Calculated properties

According to r2SCAN+rVV10, CaMgSc2Zn4 in R-3m has a volume per atom of 19.1 Å³ per atom.
According to MACE-MPA-0 (machine-learned potential), Co2PtPdSi2 in P-4m2 has a volume per atom of 13.9 Å³ per atom.
At the DFT-PBEsol level, monoclinic Ca5 La1 N4 in C2/m shows a volume per atom of 20.0 Å³ per atom.
Experimentally, HgSrO2 (P3221) has a volume of 20.14 Å³/atom (diffraction). According to DFT-PBEsol, HgSrO2 in R-3m has a volume per atom of 19.9 Å³ per atom.
At the DFT-r2SCAN level, Ti5NbCo6 in Immm shows a volume per atom of 12.9 Å³ per atom.
At the DFT-HSE06 level, rhombohedral B2 Ba1 Bi1 O7 Sb1 in R3 shows a volume per atom of 14.2 Å³ per atom.
According to PET-MAD-S 1.6 (machine-learned potential), Ba8Ca in I4/mmm has a volume per atom of 62.4 Å³ per atom.
According to SevenNet-0 (machine-learned potential), tetragonal Br5 Cl1 Rb2 Zr1 in I4mm has a volume per atom of 36.1 Å³ per atom.
According to DFT-PBEsol, rhombohedral C1 In1 Zr6 in R3̄ has a volume per atom of 20.3 Å³ per atom.
According to DFT-PBEsol, tetragonal ordered Ga₀.₆Al₀.₄As in I4̄m2 has a volume per atom of 22.8 Å³ per atom.
At the DFT-PBEsol level, monoclinic Cr1 Mn3 Nb2 Ru6 in C2/m shows a volume per atom of 13.8 Å³ per atom.
At the DFT-PBEsol level, orthorhombic Ba4 Co2 Cu4 O4 S3 Se1 in Amm2 shows a volume per atom of 16.6 Å³ per atom.
According to r2SCAN+SOC, monoclinic Mo4 Ta2 Ti1 W2 in C2/m has a volume per atom of 16.2 Å³ per atom.
According to r2SCAN+SOC, tetragonal Cu4 Pt1 in I4/m has a volume per atom of 12.3 Å³ per atom.
At the DFT-PBEsol level, orthorhombic Fe3 Nb1 Zn3 Zr5 in Cmm2 shows a volume per atom of 16.3 Å³ per atom.
At the DFT-r2SCAN level, orthorhombic Ag1 Au1 La2 Mg4 in Amm2 shows a volume per atom of 25.0 Å³ per atom.